Simulation summary

In3CuP2S2 in P-4m2
functional: r2SCAN+rVV10
density: 4.78 g/cm³
energy above competing phases: 15 meV/atom
cohesive energy: 3.64 eV/atom

Cr2CdTe4 in Fd-3m
functional: DFT (r2SCAN)
formation energy: -0.49 eV per atom

antimony selenoiodide in Pnma
functional: rev-vdW-DF2
net magnetic moment: 0.00 μB per atom

In2IrLa in Cmcm, (170) face
functional: DFT (PBEsol)
surface energy: 1.00 J/m²

Hf3ZrC4 in Pm-3m
functional: DFT (PBEsol)
shear modulus: 186 GPa
Young's modulus: 445 GPa

ScY3O6 in R-3, temperature: 300, mass of: Y, mass: 164.9
functional: Boltzmann equation in r2SCAN, with Y's mass set to 164.9
mean lattice thermal conductivity at 300 K by the Boltzmann equation in r2SCAN, with one element's mass changed: 11.40 W/(m K)
lattice thermal conductivity in its best direction at 300 K by the Boltzmann equation in r2SCAN, with one element's mass changed: 11.91 W/(m K)
lattice thermal conductivity in its worst direction at 300 K by the Boltzmann equation in r2SCAN, with one element's mass changed: 10.38 W/(m K)
ratio of the best direction's lattice thermal conductivity to the worst's at 300 K by the Boltzmann equation in r2SCAN, with one element's mass changed: 1.15
mean lattice thermal conductivity with one isotope of each element at 300 K by the Boltzmann equation in r2SCAN, with one element's mass changed: 11.40 W/(m K)
mean width of the phonons, as a share of their frequency, at 300 K by the Boltzmann equation in r2SCAN, with one element's mass changed: 1.50 %

NiFeAs4 in P21/c, gap: HSE06, wavelength: 365, period: 100, width: 30, height: 150
functional: Meep, on r2SCAN
wire-grid extinction ratio at 365 nm: 42.1 dB
wire-grid transmittance at 365 nm: 63 %

BeHg3Se4 in P-43m, (110) face
functional: r2SCAN+rVV10
surface energy: 0.36 J/m²

La3Cu3Bi4 in I-43d
functional: derived from AMSET without the carriers' screening of phonons (r2SCAN's bands fitted to HSE06's, with spin-orbit coupling), and from the phonons' Boltzmann equation (r2SCAN)
peak figure of merit with electrons at 600 K for the lattice scaled from 300 K: 0.92

Hf2Ga2Ca3SiO12 in I41/acd
functional: hybrid DFT (HSE06)
theoretical least direct gap: 5.75 eV
density: 5.61 g/cm³
energy above competing phases: -30 meV/atom

Pb3CdY2 in Cmmm
functional: DFT (r2SCAN)
net magnetic moment: 0.00 μB per atom

ThCr2Si2-type Ni2PrAs2
functional: DFT (r2SCAN)
remark: 4f moments left out
net magnetic moment: 0.00 μB per atom

FeCu2I4 in I-42m, temperature: 300
functional: hybrid DFT (HSE06)
share of the heat-carrying phonons' scattering that is by four-phonon collisions at 300 K by the Boltzmann equation in HSE06: 26.3 %
free path beyond which half of the heat is carried at 300 K by the Boltzmann equation in HSE06: 44.8 nm

ordered ZnTe0.8Se0.2 in P3m1
functional: G0W0 with spin-orbit coupling
theoretical band gap: 1.50 eV

chalcopyrite magnesium germanium phosphide, (001) face
functional: r2SCAN+rVV10
surface energy: 1.08 J/m²

C14 Zn2Ti, (20-21) face
functional: DFT (r2SCAN)
surface energy: 1.75 J/m²

SnAu2Y2 in P42/mnm
functional: DFT (r2SCAN)
bulk modulus: 85 GPa

AlHf3O in Cmcm
functional: DFT (r2SCAN)
net magnetic moment: 0.00 μB per atom

AlNi8Si2 in R-3c
functional: r2SCAN, from the optical spectrum
plasma energy of the free electrons: 2.29 eV

InNaTe2 in Ibam, spin polarisation off
functional: r2SCAN+rVV10
formation energy: -0.73 eV per atom

Dy4BaRaO8 in Pmc21
functional: PBE0
remark: 4f moments left out
net magnetic moment: 0.00 μB per atom

BeZnGe2N4 in I-4
functional: Boltzmann equation in r2SCAN
share of the lattice thermal conductivity that is tunnelling between modes at 300 K by the Boltzmann equation in r2SCAN: 0.20 %
ratio of the best direction's lattice thermal conductivity to the worst's at 300 K by the Boltzmann equation in r2SCAN: 1.22
lattice thermal conductivity in its worst direction at 300 K by the Boltzmann equation in r2SCAN: 47.41 W/(m K)
mean width of the phonons, as a share of their frequency, at 300 K by the Boltzmann equation in r2SCAN: 0.34 %
mean lattice thermal conductivity in r2SCAN at 300 K: 50.9 W/(m K)

Bi4Sc5Te in I4/m
functional: Ziman's formula (on r2SCAN's electron-phonon coupling, with PBEsol's spin-orbit correction)
rise of the phonon-limited resistivity with temperature at 300 K: 0.362 % per K

ordered PbSe0.5S0.5 in R-3m
functional: G0W0 with spin-orbit coupling
theoretical band gap: 0.32 eV
measured: PbSe0.5S0.5 (alloy, Fm-3m): band gap = 0.33 eV (300 K)

Ti6Mg3Li2O16 in P21
functional: an optimally tuned hybrid
theoretical band gap: 5.71 eV

Ti4La4BaO15 in P3c1
functional: hybrid DFT (HSE06)
formation energy: -3.43 eV per atom

CuGa2AsTe2 in I-4m2
functional: r2SCAN+rVV10, harmonic
root-mean-square displacement of Te along one axis at 298 K by r2SCAN with dispersion forces: 0.0962 Å

SnTl4Se3 in I4/mcm
functional: r2SCAN+rVV10
density: 8.77 g/cm³
energy above competing phases: 35 meV/atom
cohesive energy: 3.03 eV/atom
states at Fermi level: 0.00 per eV per atom
measured: SnTl4Se3 (tetragonal, P4/ncc): density = 8.43 g/cm³ (calculated from lattice parameters, X-ray)

O1-NiO2 in P-3m1
functional: r2SCAN+U+rVV10
volume: 9.6 Å³ per atom

indium molybdate in Pbcn
functional: DFT (r2SCAN)
formation energy: -2.04 eV per atom

La2Au in Pnma
functional: r2SCAN+D4
formation energy: -0.62 eV per atom

Rb2Ta15O32 in R-3
functional: DFT (r2SCAN)
density: 8.88 g/cm³
energy above competing phases: -12 meV/atom
cohesive energy: 7.25 eV/atom
states at Fermi level: 0.18 per eV per atom